r²SCAN+rVV10 predicts that WHfS2Te2 [P-3m1] (at 3 GPa) has a theoretical energy band gap of 0.00 eV.
HSE06 hybrid DFT predicts that PdSnSe3 [C2/m] has a theoretical energy band gap of 1.45 eV.
WC gives In2HfSiO7 [Cm] (+1.6% uniaxial strain along [001]) a theoretical energy band gap of 2.76 eV.
HSE06@PBE gives GeSi2O6 [C222] a theoretical energy band gap of 6.66 eV.
optB88-vdW predicts that PdAu4Ag3 [I4/mmm] (-1.2% biaxial strain in the (001) plane) has a theoretical energy band gap of 0.00 eV.
EV93 predicts that NaGaAsH [P63mc] has a theoretical energy band gap of 1.71 eV.
HSE06 hybrid DFT predicts that CuAlSe2 [R3m] has a theoretical energy band gap of 0.23 eV. In experiments on CuAlSe2 (chalcopyrite, I-42d), the band gap is 2.67 eV.
DFT-LDA gives zinc-blende SiGe (+1% uniaxial strain along [001]) a theoretical energy band gap of 0.38 eV. When Si0.5Ge0.5 (alloy, amorphous) is measured, the optical gap is 1.43 eV (film, hydrogenated a-Si,Ge:H, about 50 at.% Ge, magnetron sputtered, Tauc plot).
DFT-LDA gives HgBe3S3Te [R3m] a theoretical energy band gap of 0.00 eV.
HSEsol predicts that RuPtNi4Si6 [Pmm2] has a theoretical energy band gap of 0.00 eV.
DFT (PBEsol) gives Co3Pt2 [P-3m1] (on the lattice of Co3Ni2) a theoretical energy band gap of 0.00 eV.
optB86b-vdW gives Mg3Pd4Ga2 [P-3m1] (+1.2% biaxial strain in the (0001) plane) a theoretical energy band gap of 0.00 eV.
HSE06 hybrid DFT gives Ga2AlAsSe3 [Cm] a theoretical energy band gap of 1.26 eV.
HSE06 hybrid DFT gives ferroelectric LiTaO3 [R3c] (-1% uniaxial strain along [1-100]) a theoretical energy band gap of 5.31 eV. When unstrained LiTaO3 (R3c) is measured, the band gap is 4.8 eV (powder, UV-vis diffuse reflectance).
HSE06 hybrid DFT predicts that Co3PtNi2 [P2/m] has a theoretical energy band gap of 0.00 eV.
M06-SX gives AlInB8P6Sb4 [Pm] (+2% uniaxial strain along [010], other dimensions held) a theoretical energy band gap of 0.88 eV.
optB88-vdW gives AgAuZnSiS4 [I-4] a theoretical energy band gap of 0.94 eV.
HISS predicts that La3Pt2N3P2 [I4/mmm] has a theoretical energy band gap of 0.00 eV.
HSE06 hybrid DFT gives BeAg2GeTe3S [P1] a theoretical energy band gap of 1.42 eV.
DFT (PBEsol) predicts that Nb7Rh6 [R-3m] has a theoretical energy band gap of 0.00 eV.
DFT (PBEsol) gives CuAlS2 [P42/m] a theoretical energy band gap of 2.55 eV. In the lab, CuAlS2 (chalcopyrite, I-42d) shows a band gap of 3.49 eV.
r2SCAN meta-GGA predicts that Ca2PdH4 [I4/mmm] has a theoretical energy band gap of 0.48 eV.
HSE06 hybrid DFT gives PtNiGeSi [P4mm] a theoretical energy band gap of 0.00 eV.
r²SCAN+SOC predicts that La4FeCuCo2Ge8 [Cm] (-3% biaxial strain in the (001) plane) has a theoretical energy band gap of 0.00 eV.